{"compound": "CdZn4S4Se", "space_group": "R3m", "method": "DFT-PBE", "elastic constant C13 [GPa]": 37.18, "elastic constant C33 [GPa]": 123.2, "elastic constant C44 [GPa]": 21.94}
{"compound": "NiPt", "space_group": "R-3m, No. 166", "system": "(11-20) face, 8.0 Å film", "method": "DFT-PBEsol", "magnetic moment [μB per atom]": 0.57}
{"compound": "Al2PAs", "space_group": "R3m", "system": "(11-20) surface, 9.9 Å film", "method": "PBE+D3", "computed band gap [eV]": 0.88}
{"compound": "BN", "space_group": "P-6m2, No. 187", "measured": "optical gap 6.04 eV (deep-UV cryogenic micro-photoluminescence of the exciton)", "method": "DFT-HSE06", "computed band gap [eV]": 5.70}
{"compound": "WS2", "system": "vanadium replacing W in a sheet, under +0.5% of biaxial strain in its plane, 14.3% V", "method": "DFT-HSE06", "computed widest gap near the Fermi level [eV]": 1.157, "computed gap between filled and empty levels [eV]": 0.351, "net spin moment of the cell [μB]": 1.002, "largest spin moment on one atom [μB]": 0.744}
{"compound": "dhcp Co", "space_group": "P63/mmc", "system": "(10-10) surface, 4.3 Å film", "method": "DFT-PBE", "mean distance to the nearest neighbour [Å]": 2.404, "distance between the film's outermost nuclei [Å]": 3.208, "shortest distance between two atoms [Å]": 2.380}
{"compound": "ScAlN2", "space_group": "P3m1, No. 156", "system": "(11-20) face, 8.4 Å film", "method": "DFT-PBE", "electron affinity [eV]": 2.16}
{"compound": "ZnO", "system": "(10-10) face, 11.2 Å film", "measured": "bulk ZnO (hexagonal, P63mc): band gap 3.3 eV", "method": "HSEsol", "computed smallest direct gap [eV]": 2.420}
{"compound": "beta-Sn3N4", "system": "(0001) face, 5.2 Å film", "method": "DFT-PBEsol", "surface energy [J/m²]": 1.70}
{"compound": "SnGe", "space_group": "R-3m", "system": "Ta substituting for Sn, 1 in 14", "method": "DFT-PBE", "remark": "doubtful: it includes the strain energy of another functional's geometry", "substitution energy [eV]": 3.00}
{"compound": "Cr", "space_group": "Im-3m", "system": "(110) surface, 16.1 Å film", "method": "RPBE", "remark": "doubtful", "density of states within about 0.2 eV of the Fermi level [states/eV per atom]": 0.854}
{"compound": "GeSi5", "space_group": "P3m1", "system": "In substituting for Si (site 4 of 10), 2.5% In", "method": "DFT-PBE", "remark": "doubtful: the moment doesn't fit the electron count, so bands are partly filled on this k-mesh", "net spin moment of the cell [μB]": 0.556, "largest spin moment on one atom [μB]": 0.037}
{"compound": "B8P3N5", "space_group": "Cm, No. 8", "method": "PBE+D3(BJ)", "remark": "doubtful: it includes the strain energy of another functional's geometry", "formation energy [eV per atom]": -0.50}
{"compound": "NaBiSeTe", "space_group": "R3m, No. 160", "system": "(11-20) face, 8.7 Å film", "method": "PW91", "ionization energy [eV]": 4.93}
{"compound": "MgZnSe2", "space_group": "P3m1, No. 156", "system": "(11-20) face, 4.1 Å film", "method": "DFT-PBE", "surface energy [J/m²]": 0.28}
{"compound": "TaWS3Te", "space_group": "P3m1, No. 156", "system": "point defect Al_W, 1 in 4", "method": "PET-OMat-S (machine-learned potential)", "remark": "doubtful: it includes the strain energy of another functional's geometry", "substitution energy [eV]": 1.42}
{"compound": "NiAs-type NiTe", "system": "(11-20) face, 9.9 Å film", "method": "DFT-PBEsol", "density of states within about 0.4 eV of the Fermi level [states/eV per atom]": 0.715}
{"compound": "Hf4ZrC5", "space_group": "C2/m, No. 12", "method": "PET-OMAD-S (machine-learned potential)", "shear modulus (Hill average) [GPa]": 153.9, "Young's modulus (Hill average) [GPa]": 375.6, "Poisson's ratio (Hill average)": 0.220, "longitudinal speed of sound in a polycrystal [km/s]": 6.069, "transverse speed of sound in a polycrystal [km/s]": 3.637, "elastic Debye temperature [K]": 518.3}
{"compound": "δ-TiH2", "space_group": "Fm-3m", "system": "(110) surface, 7.7 Å film", "method": "PET-OMAD-S (machine-learned potential)", "surface energy [J/m²]": 1.76}
{"compound": "Zn2SSe", "space_group": "P3m1", "system": "(11-20) surface, 3.9 Å film", "method": "r2SCAN+D3(BJ)", "electron affinity [eV]": 2.96}
{"compound": "PtGe2", "space_group": "Pnnm, No. 58", "system": "(001) face, 4.4 Å film", "method": "DFT-PBE", "work function [eV]": 4.73}
{"compound": "Ga5AlP6", "space_group": "Cm, No. 8", "system": "(010) face, 5.8 Å film", "method": "DFT-PBE", "ionization energy [eV]": 5.51}
{"compound": "Al3InP2Sb2", "space_group": "P1, No. 1", "system": "point defect P_Sb⁰ (next to 4 Al), 32-atom cell, from the pure elements", "method": "r2SCAN+D3(BJ)", "remark": "doubtful: it includes the strain energy of another functional's geometry", "formation energy [eV]": -0.37}
{"compound": "Bi2Sb2STe5", "space_group": "Cm, No. 8", "system": "point defect V_Sb⁰ (site 1 of 2), 30-atom cell, from the pure elements", "method": "rVV10", "formation energy [eV]": 2.20}
{"compound": "anti-ReO3 Cu3N", "system": "point defect F_i⁰, 32-atom cell, Cu-rich", "method": "SevenNet-l3i5 (machine-learned potential)", "formation energy [eV]": -2.08}
{"compound": "YSc4N5", "space_group": "I4/m, No. 87", "system": "(110) face, 15.3 Å film", "method": "DFT-PBEsol", "mean distance to the nearest neighbour [Å]": 2.150, "distance between the film's outermost nuclei [Å]": 14.15, "shortest distance between two atoms [Å]": 1.978}
{"compound": "zinc blende CdS", "space_group": "F-43m, No. 216", "system": "point defect Mg_Cd, 1 in 16", "method": "DFT-PBEsol", "lattice constant a [Å]": 5.821, "mean distance from the doped site to its 4 nearest neighbours [Å]": 2.451, "change in volume per atom [%]": -0.608}
{"compound": "vacancy-ordered double perovskite Rb2WCl6", "space_group": "Fm-3m, No. 225", "system": "point defect V_W⁰, 36-atom cell, from the pure elements", "method": "rSCAN", "remark": "doubtful: it includes the strain energy of another functional's geometry", "formation energy [eV]": 3.19}
{"compound": "GeAsSe", "space_group": "Pnna, No. 52", "method": "revPBE+D3(BJ)", "computed band gap [eV]": 1.28}
{"compound": "Ga3Te2Se", "system": "freestanding sheet", "method": "revPBE", "computed band gap [eV]": 1.48}
{"compound": "Ti2AlC MAX phase", "system": "point defect Al_C⁰, 32-atom cell", "method": "DFT-r2SCAN", "density of states within about 0.4 eV of the Fermi level [states/eV per atom]": 0.443}
{"compound": "ScTaO4", "space_group": "I41md, No. 109", "system": "(110) face, 7.1 Å film", "method": "MACE-MPA-0 (machine-learned potential)", "surface energy [J/m²]": 0.99}